Computed values

LDA run on cubic Mg2Si (remark: without LO-TO splitting) finished: highest-frequency Γ mode without LO–TO splitting = 288 cm^-1 [measured: highest zone-centre phonon 266.9 cm⁻¹ (300 K, infrared-active TO mode)]
r2SCAN run on AgAuSe2 (space group C2/m) finished: V/N = 23 Å³ per atom
LDA run on Ba2CuZn (space group R3m) finished: average DOS within approximately ±0.2 eV of the Fermi level = 0.769 states/eV per atom, average Fermi velocity = 4.253 10⁵ m/s
PET-OMat-S (machine-learned potential) run on MoTi2SiC4 (space group P3m1) finished: bulk modulus B0 = 177 GPa
r2SCAN run on Ba2BiTaO6 (space group C2/m) finished: E_f = -2.8 eV/atom
r2SCAN run on Rb2TeBr4I2 (space group C2/m) finished: ε(0) = 8
PBEsol run on ScPtCuIn (space group F-43m) finished: bulk modulus B0 = 136 GPa
r2SCAN run on Na2MnGeS4 (space group I-4) finished: V/N = 24 Å³ per atom
HSEsol run on InGaBP3 (space group Imm2), on the lattice of InGaBAs3 finished: calculated VBM–CBM gap = 1.1 eV
PBEsol on HSE06 bands + SOC run on RbRhSe2 (space group R3m) finished: 300 K electron mobility averaged over x, y and z = 205.1 cm² V⁻¹ s⁻¹, electron mobility (⊥ c, 300 K) = 259.6 cm² V⁻¹ s⁻¹, electron mobility parallel to c at 300 K = 96.28 cm² V⁻¹ s⁻¹
r2SCAN+D3(BJ) run on NSe2O (space group P-1) finished: E_f = 0.2 eV/atom
AM05 run on CdTiN2 (space group R-3m) finished: direction-averaged hole mass mh (harmonic mean) = 0.313 m_0
PET-OMat-S (machine-learned potential) run on CaLaCuGa (space group F-43m) finished: bulk modulus B0 = 48 GPa
HSE06+D3(BJ) run on HfSnS2Se2 (space group Cm), -4.5% uniaxial strain along [001] (remark: doubtful) finished: calculated smallest direct gap = 0.888 eV
optPBE-vdW run on Ba2SrNP (space group P4/mmm) finished: V/N = 30 Å³ per atom
PBEsol run on Hf2Zr2C (space group P4/mmm) finished: elastic constant C44 = 65.79 GPa, direction-averaged ωp = 3.889 eV, ωp (basal plane) = 3.894 eV, Drude plasma energy ħω_p along the c axis = 3.879 eV, ρ × λ (directional average) = 11.23 10⁻¹⁶ Ω m², in-plane ρλ product = 11.40 10⁻¹⁶ Ω m²
r2SCAN+rVV10 run on SnCdSe2 (space group P63mc) finished: lowest optical phonon frequency at Γ (imaginary shown as negative) = 18.79 cm^-1
r2SCAN run on SrCa5Te6 (space group C2/m) finished: lowest optical phonon frequency at Γ (imaginary shown as negative) = 72.42 cm^-1
r2SCAN+D3(BJ) run on TiZrSnS6 (space group Cm) finished: lowest optical phonon frequency at Γ (imaginary shown as negative) = 23.10 cm^-1
r2SCAN-L run on CrB (space group Cmcm), +0.75% shear strain between [001] and [010] finished: average DOS within approximately ±0.2 eV of the Fermi level = 0.670 states/eV per atom, average Fermi velocity = 3.303 10⁵ m/s, strain energy Es = 0.320 meV/atom, shear component of the stress tensor = 1.661 GPa
PBEsol run on Ta2O5 (space group C2/m), at 3 GPa finished: lowest optical phonon frequency at Γ (imaginary shown as negative) = -104.5 cm^-1, mean electronic dielectric constant ε∞ = 5.438, orientationally averaged refractive index in the long-wavelength limit = 2.332 [measured: Ta2O5 (phase not stated) at ambient pressure: electronic permittivity 4.84 (refractive index squared), refractive index 2.24 (single crystal, at 514.5 nm)]
DD-RSH-CAM run on powellite (CaMoO4), +3% biaxial strain in the (110) plane, other dimensions held finished: calculated smallest direct gap = 6.569 eV [measured: unstrained CaMoO4 (tetragonal scheelite, I41/a): band gap 3.79 eV (powder, UV-vis diffuse reflectance)]
HSE06 run on Cd3In2GaP3Se3 (space group Cm), +1.6% biaxial strain in the (010) plane, other dimensions held finished: average nearest-neighbor distance ⟨dNN⟩ = 2.537 angstrom, smallest first-neighbour distance of phosphorus = 2.412 angstrom, longest P–X distance (X = first-shell neighbor) = 2.604 angstrom
PBEsol run on LiGaSSe (space group I212121) finished: lowest optical phonon frequency at Γ (imaginary shown as negative) = 83.06 cm^-1, mean electronic dielectric constant ε∞ = 5.550, orientationally averaged refractive index in the long-wavelength limit = 2.356
PBEsol run on ordered AlAs0.75Sb0.25 (space group R3m), on the lattice of Ga4As3Sb finished: calculated smallest direct gap = 0.743 eV
r2SCAN+rVV10 run on LaYO3 (space group P63/mmc) finished: V/N = 17 Å³ per atom
PBEsol run on CaIn2Te4 (space group Cccm) finished: electron band mass = 0.27 m_0
r2SCAN+D3(BJ)-ATM run on YScGa2N4 (space group P4mm) (remark: doubtful) finished: electron band mass = 0.33 m_0
PBEsol run on HgGaAlS3Se (space group P1), -1% biaxial strain in the (010) plane finished: calculated VBM–CBM gap = 1.5 eV
HSE06 run on Cu2NiZrO4 (space group P2/m) finished: V/N = 12 Å³ per atom
PBEsol run on TaCuGe2 (space group P4/mmm) (remark: without LO-TO splitting) finished: highest-frequency Γ mode without LO–TO splitting = 233 cm^-1
rigid-ion Morse (force field) run on 2H-ScCuO2, at 7.5 GPa finished: V/N = 12 Å³ per atom [measured: ScCuO2 (P63/mmc) at ambient pressure: volume 12.78 Å³/atom (200 K, diffraction)]